Computed values

Compound	Symmetry	Case	Method	Remark	Result	experiment
NiPtGeSi	No. 11	-	DFT-PBE	without LO-TO splitting	maximum zone-center phonon frequency (no LO-TO splitting) 358 1/cm	-
monoclinic TaRbO₃	No. 12	-	DFT-PBEsol	-	volume per atom 16.5 Å³ per atom	volume = 16.53 Å³/atom (diffraction)
Ta₃CN₂	No. 38	-	DFT-PBEsol	-	volume per atom 11.5 Å³ per atom	-
AlN	F-43m	(110) surface, 15.6 Å film	DFT (LDA)	-	calculated VBM–CBM gap 2.70 eV	bulk AlN (zincblende, F-43m): band gap = 5.34 eV